Simulation summary

Pb3Ge4 (space group R-3m) / r2SCAN meta-GGA (remark: without LO-TO splitting) / top optical phonon 240 cm⁻¹
Ti2GeO (space group R3m) / r2SCAN+rVV10 / computed band gap 0.0 eV
NiAu4Cd (space group P4/mmm) / r2SCAN meta-GGA (remark: without LO-TO splitting) / top optical phonon 198 cm⁻¹
Te (space group P3121, No. 152) / QSGW / computed smallest direct gap 1.237 eV [measured: band gap 0.33 eV]
Y4In3GaSe2 (space group Pm), +2.4% uniaxial strain along [010], other dimensions held / PET-OMat-S (machine-learned potential) / lowest optical phonon at the zone centre (negative if imaginary) 57.18 cm⁻¹
Au2AgZn (space group P4/mmm, No. 123), at p = 16 GPa / HISS / computed band gap 0.0 eV
NaAuO2 (space group C2/m, No. 12) / HSE06 hybrid DFT / computed band gap 3.0 eV
In2Ga2S3Se (space group P3m1, No. 156), at p = 3 GPa / HSE06+D3 / volume 23 Å³ per atom
Ti6InSn (space group P-6m2, No. 187) / DFT-LDA / volume 17 Å³ per atom
HfGeO4 (space group I-4m2, No. 119) / HSE06+BSE / binding energy of the lowest direct exciton 0.542 eV / refractive index at 589 nm with excitons 2.064
In4Al2AsPSb4 (space group C2, No. 5), at p = 2 GPa / HSE06 hybrid DFT / lowest optical phonon at the zone centre (negative if imaginary) 40.39 cm⁻¹
La3AuGa2 (space group P4/mmm, No. 123), (001)-plane biaxial strain: -0.75% / DFT-LDA / volume 25 Å³ per atom
TiZrTa2Ge2 (space group I4mm, No. 107) / GGA-PBEsol / computed band gap 0.0 eV
SnSi7 (space group R3m, No. 160), (0001)-plane biaxial strain: -1% / r2SCAN meta-GGA / energy relative to the unstrained cell 2.818 meV/atom / mean in-plane stress, positive in tension -2.041 GPa
Ag3VTe4 (space group P-43m, No. 215), (110)-plane biaxial strain: +1% / GGA-PBEsol / energy relative to the unstrained cell 0.622 meV/atom / mean in-plane stress, positive in tension 0.322 GPa
Zr6Ga2P (space group P-62m, No. 189) / r2SCAN meta-GGA / resistivity from phonons at 300 K (in the basal plane) 115.2 μΩ cm / resistivity from phonons at 300 K (along c) 29.10 μΩ cm / electron-phonon coupling constant λ 0.505 / electrons' mean free path at 300 K 3.433 nm